Formula  Space group  Method  Result  observed
CaYAu2  Fm-3m  DFT-PBE  density 9.24 g/cm³; energy above competing phases 32 meV/atom; cohesive energy 3.87 eV/atom; states at Fermi level 0.72 per eV per atom  -
K3NbSe4  I-43m  DFT (r2SCAN)  magnetic moment 0.00 μB/atom  -
Ta2Ni3Se8  Pbam  hybrid DFT (HSE06)  computed least direct gap 1.08 eV  -
ZnAs2  I4122  HSE06 with spin-orbit coupling  excess of the least direct gap over the band gap by HSE06 with spin-orbit coupling 0.42 eV; narrowing of HSE06's band gap by spin-orbit coupling 0.02 eV  -
rhombohedral AgPbBr3  R3c  r2SCAN+rVV10  volume 31.1 Å³/atom  -
monoclinic TlSbO2  C2/c  r2SCAN+rVV10  lowest optical vibration at Γ 55 cm⁻¹; highest vibration at Γ, with the longitudinal shift 632 cm⁻¹  -
monoclinic K6BaP8O20  C2/m  a learned potential, harmonic, on a structure that the potential relaxed and DFT didn't  lowest optical phonon at Γ (negative if imaginary) by a learned potential -29 cm⁻¹; highest phonon at Γ without the LO shift by a learned potential 1344 cm⁻¹; lowest phonon among the waves that double the cell (negative if imaginary) by a learned potential -47 cm⁻¹; most imaginary phonon (negative, or 0 if there is none) by a learned potential -47 cm⁻¹; top of the phonon spectrum by a learned potential 1348 cm⁻¹  -
pyrargyrite (silver thioantimonite)  -  DFT (r2SCAN)  formation energy -0.21 eV/atom  formation enthalpy -141 kJ/mol, or -0.2088 eV/atom (powder, 298 K, EMF with solid electrolyte)
tetragonal LaGa2Al2  I4/mmm  DFT (r2SCAN)  plasma energy in r2SCAN 5.28 eV; resistivity at 300 K of a square wire 8 nm wide in r2SCAN 27.9 μΩ cm; phonon-limited resistivity at 77 K by Ziman's formula in r2SCAN 3.44 μΩ cm; rise of the phonon-limited resistivity with temperature at 300 K in r2SCAN 0.36 % per K; Drude lifetime of the electrons at 300 K in r2SCAN 8.4 fs; ratio of the highest to the lowest resistivity by direction in r2SCAN 1.55  -
trigonal ScZn9Sb2  P321  r2SCAN+rVV10  computed band gap 0.00 eV  -
CsCl-type cesium bromide  -  DFT (r2SCAN)  formation energy -2.03 eV/atom  formation enthalpy -405.8 kJ/mol (298 K)
orthorhombic MgTi5As2O16  Cmmm  hybrid DFT (HSE06)  computed band gap 3.29 eV  -
monoclinic Li2AlF5  C2/m  Slack's formula on r2SCAN's elastic constants  lattice thermal conductivity at 300 K by Slack's formula 5.8 W/(m K)  -
tetragonal Ti2CoGa8  P4/mmm  DFT (r2SCAN)  density 7.13 g/cm³; energy above competing phases 22 meV/atom; cohesive energy 3.67 eV/atom; states at Fermi level 0.36 per eV per atom  -
cubic Ca2PdIn  Fm-3m  DFT-PBE  formation energy -0.49 eV/atom  -
β-lithium aluminium hydride  -  DFT (r2SCAN)  density 1.18 g/cm³; energy above competing phases 35 meV/atom; cohesive energy 2.61 eV/atom  LiAlH4 (P21/c): cohesive energy 1472.7 kJ/mol, or 2.5439 eV per atom (standard enthalpy of atomisation at 298 K); LiAlH4 (monoclinic, P21/c): density 0.917 g/cm³